{"compound": "rhombohedral LiSc2NbO6", "space_group": "R3, No. 146", "system": "+4.5% biaxial strain in the (0001) plane, other dimensions held", "method": "HSE06", "remark": "without LO-TO splitting", "ω_max(Γ) [cm⁻¹]": 714}
{"compound": "tetragonal NaH2N", "space_group": "P-42_1m, No. 113", "system": "-1.5% biaxial strain in the (001) plane", "measured": "unstrained NaH2N (Fddd): highest zone-centre phonon = 3258 cm⁻¹ (powder, 295 K, Raman spectroscopy)", "method": "rVV10", "remark": "without LO-TO splitting", "ω_max(Γ) [cm⁻¹]": 3267}
{"compound": "orthorhombic PdNiAuIn", "space_group": "Pmmm, No. 47", "system": "-1% biaxial strain in the (001) plane", "method": "PBEsol", "remark": "without LO-TO splitting", "ω_max(Γ) [cm⁻¹]": 210}
{"compound": "monoclinic CaPbC4N4S4", "space_group": "C2, No. 5", "method": "r2SCAN", "remark": "without LO-TO splitting", "ω_max(Γ) [cm⁻¹]": 2085}
{"compound": "monoclinic BaSr2Tl3S3Cl3", "space_group": "Cm, No. 8", "system": "+2% biaxial strain in the (001) plane", "method": "r2SCAN", "remark": "without LO-TO splitting", "ω_max(Γ) [cm⁻¹]": 212}
{"compound": "cubic BAs", "system": "at 6 GPa", "measured": "BAs (zinc blende, F-43m) at ambient pressure: highest zone-centre phonon = 698 cm⁻¹ (single crystal, 294 K, Raman spectroscopy)", "method": "PBEsol", "remark": "without LO-TO splitting", "ω_max(Γ) [cm⁻¹]": 718}
{"compound": "rhombohedral Ru2CoAl4", "space_group": "R-3m, No. 166", "system": "+2% uniaxial strain along [11-20], other dimensions held", "method": "PBEsol", "remark": "without LO-TO splitting", "ω_max(Γ) [cm⁻¹]": 346}
{"compound": "rhombohedral YSbO3", "space_group": "R3m, No. 160", "method": "PET-OMat-S (machine-learned potential)", "remark": "without LO-TO splitting", "ω_max(Γ) [cm⁻¹]": 643}
{"compound": "orthorhombic Y2Mn2Ga", "space_group": "Cmmm, No. 65", "method": "MACE-MPA-0 (machine-learned potential)", "remark": "without LO-TO splitting", "ω_max(Γ) [cm⁻¹]": 213}
{"compound": "HgSe", "space_group": "P3221", "measured": "HgSe (F-43m): highest zone-centre phonon = 133 cm⁻¹ (90 K, Raman scattering)", "method": "PBEsol", "remark": "without LO-TO splitting", "ω_max(Γ) [cm⁻¹]": 211}
{"compound": "tetragonal scheelite BiVO4", "measured": "BiVO4 (monoclinic scheelite (clinobisvanite), C2/c): highest zone-centre phonon = 826 cm⁻¹ (powder, Raman spectroscopy)", "method": "PBEsol", "remark": "without LO-TO splitting", "ω_max(Γ) [cm⁻¹]": 809}
{"compound": "In2S3", "space_group": "R-3c", "system": "+1% biaxial strain in the (10-10) plane, other dimensions held", "measured": "unstrained In2S3 (beta, I41/amd): highest zone-centre phonon = 368 cm⁻¹ (300 K, Raman)", "method": "HSE06", "remark": "without LO-TO splitting", "ω_max(Γ) [cm⁻¹]": 331}
{"compound": "KAg2YCl6", "space_group": "R-3", "method": "PBEsol", "remark": "without LO-TO splitting", "ω_max(Γ) [cm⁻¹]": 252}
{"compound": "monoclinic Ag2PbSiS2Se2", "space_group": "C2, No. 5", "method": "PET-MAD-S 1.6 (machine-learned potential)", "remark": "without LO-TO splitting", "ω_max(Γ) [cm⁻¹]": 482}
{"compound": "cubic LuAl", "space_group": "Pm-3m, No. 221", "method": "PBEsol", "remark": "without LO-TO splitting", "ω_max(Γ) [cm⁻¹]": 240}
{"compound": "trigonal Ta2Nb3WC6", "space_group": "P3m1, No. 156", "method": "PBEsol", "remark": "without LO-TO splitting", "ω_max(Γ) [cm⁻¹]": 685}
{"compound": "Cs2ScInTe4", "space_group": "C2", "method": "PET-OMat-S (machine-learned potential)", "remark": "without LO-TO splitting", "ω_max(Γ) [cm⁻¹]": 250}
{"compound": "trigonal Sr2TeI2", "space_group": "P-3m1, No. 164", "system": "-1% biaxial strain in the (0001) plane", "method": "r2SCAN+D3(BJ)", "remark": "without LO-TO splitting", "ω_max(Γ) [cm⁻¹]": 157}
{"compound": "tetragonal PdNiGa", "space_group": "P4/nmm, No. 129", "method": "PET-OMat-S (machine-learned potential)", "remark": "without LO-TO splitting", "ω_max(Γ) [cm⁻¹]": 257}
{"compound": "15R-SiC", "space_group": "R3m", "system": "+1.6% uniaxial strain along [11-20], other dimensions held", "measured": "unstrained SiC (15R, R3m): highest zone-centre phonon = 965 cm⁻¹ (Raman)", "method": "r2SCAN", "remark": "without LO-TO splitting", "ω_max(Γ) [cm⁻¹]": 935}
{"compound": "tetragonal In2BP3", "space_group": "I-4m2, No. 119", "method": "PET-OMAD-S (machine-learned potential)", "remark": "without LO-TO splitting", "ω_max(Γ) [cm⁻¹]": 597}
{"compound": "cubic Sr3InO", "space_group": "Pm-3m, No. 221", "method": "PET-OMAD-S (machine-learned potential)", "remark": "without LO-TO splitting", "ω_max(Γ) [cm⁻¹]": 224}
{"compound": "Ag2ZnSiS4", "space_group": "Pmn21", "method": "r2SCAN", "remark": "without LO-TO splitting", "ω_max(Γ) [cm⁻¹]": 527}
{"compound": "tetragonal CuAlSe2", "space_group": "P4_2/m, No. 84", "method": "MACE-MPA-0 (machine-learned potential)", "remark": "without LO-TO splitting", "ω_max(Γ) [cm⁻¹]": 392}